W5Mo7 in P2/m by GGA-PBEsol (remark: doubtful: two programs disagree under PBEsol) => refractive index at 589 nm 4.049, extinction coefficient at 589 nm 3.782, extinction coefficient at 193 nm 3.390
C12H14N4O6Hg in #2 by r2SCAN+D3(BJ) => volume 9.6 Å³/atom
TiTa7 in P4/mmm, +2% uniaxial strain along [001] by LAK => density of states within about 0.2 eV of the Fermi level 1.393 states/eV per atom
ordered In0.75Ga0.25As0.75P0.25 in #123 by GGA-PBEsol => density of states within about 0.2 eV of the Fermi level 0.537 states/eV per atom
CO2 in R-3c by LDA => hole mass (harmonic mean over directions) 5.053 m_e
Cu2UF6 in P321 by HSE => volume 13.0 Å³/atom
PbCuF6 in #148 by PBEsol+DMFT => largest lasting moment of a d shell in the paramagnet 0.946 μB, largest instantaneous moment of a d shell 0.983 μB
ordered In0.75Ga0.25As0.5Sb0.5 in #25, -0.5% strain applied along the [010] axis by LDA => calculated band gap 0.00 eV
Ga4Al3Sb3As4 in Imm2 by TM (remark: doubtful: it includes the strain energy of another functional's geometry) => formation energy -0.20 eV/atom
KInMo2O8 in P-3m1 by HSE => volume 18.2 Å³/atom; vs observed: KInMo2O8 (Pnma): volume 15.81 Å³/atom (diffraction)
Ge2MnTe4 in R-3m by vdW-DF-cx => density of states within about 0.2 eV of the Fermi level 0.419 states/eV per atom, spin polarisation near the Fermi level 65.16 %, largest spin moment on one atom 3.755 μB
PbNbTiHf in #99 by HSE => formation energy -0.12 eV/atom